Computed values

Task: estimate the r2SCAN meta-GGA result for B2 AlIr [Pm$\bar{3}$m, cubic].
Answer: ρ 13.58 g/cc, ΔE vs. competing phases -130 meV/atom, cohesive energy 6.39 eV/atom and electronic density of states at the Fermi level N(E$_{F}$) 0.18 per eV per atom
In experiments on it, the density is 13.709 g/cm³ (X-ray).

Task: estimate the DFT (PBEsol) result for Sr2Cd6Sn3 [P-62m].
Answer: mean specific surface energy of the Wulff polyhedron 0.613 J/m^2, relative area of the most exposed facet family in the Wulff construction 56 %, flatness of the equilibrium crystal shape 1, Wulff shape elongation 1.12, ECS sphericity 0.94 and formation energy at a particle size of 5 nm -0.188 eV/atom

Task: estimate the r2SCAN meta-GGA result for the (20$\bar{1}$) surface of Sc$_{5}$Ge$_{2}$ [C2/c, monoclinic].
Answer: E$_{surf}$ 1.29 J/m^2

Q: What does HSE06 hybrid DFT give for HgCu$_{2}$GeSe$_{3}$S [Cm, monoclinic]?
A: The calculated lowest direct bandgap is 0.62 eV and the calculated E$_{g}$ (with SOC) is 0.58 eV.

Q: What does r2SCAN meta-GGA give for AgNb$_{15}$B$_{16}$ [Cmm2, orthorhombic]?
A: The volume per atom is 11.4 A^3/atom.

Q: What does DFT (PBEsol) give for Zn15PtO16 [Cm]?
A: The formation energy from the elements is -1.31 eV/atom.

Task: estimate the r2SCAN meta-GGA result for potassium dichromate [C2/c, monoclinic].
Answer: volume per atom 16.1 A^3/atom
Experiment gives it a volume of 16.30 Å³/atom (293 K, diffraction).

Q: What does r2SCAN meta-GGA give for Ir$_{2}$Sr$_{3}$O$_{9}$ [R$\bar{3}$c, rhombohedral]?
A: The maximum local moment m$_{max}$ is 0.93 Bohr magnetons, the μ$_{0M}$ is 0.00 T and the magnetic energy difference ΔE = E$_{other}$ − E$_{FM}$ (lowest-energy other order) is -92 meV per magnetic atom.

Q: What does r²SCAN0 give for FeCa$_{16}$Si$_{7}$O$_{32}$ [P1, triclinic]?
A: The formation energy from the elements is -3.24 eV/atom.

Task: estimate the HSE06 hybrid DFT result for AlBiO$_{3}$ [Pcca, orthorhombic].
Answer: net magnetization 0.00 μB per atom

Task: estimate the r2SCAN meta-GGA result for Ga2SiS [P-4m2].
Answer: electronic part of the relative permittivity at the r²SCAN level 10.07

Task: estimate the DFT (PBEsol) result for the (210) surface of A15 OsNb$_{3}$ [Pm$\bar{3}$n, cubic].
Answer: WF 4.22 eV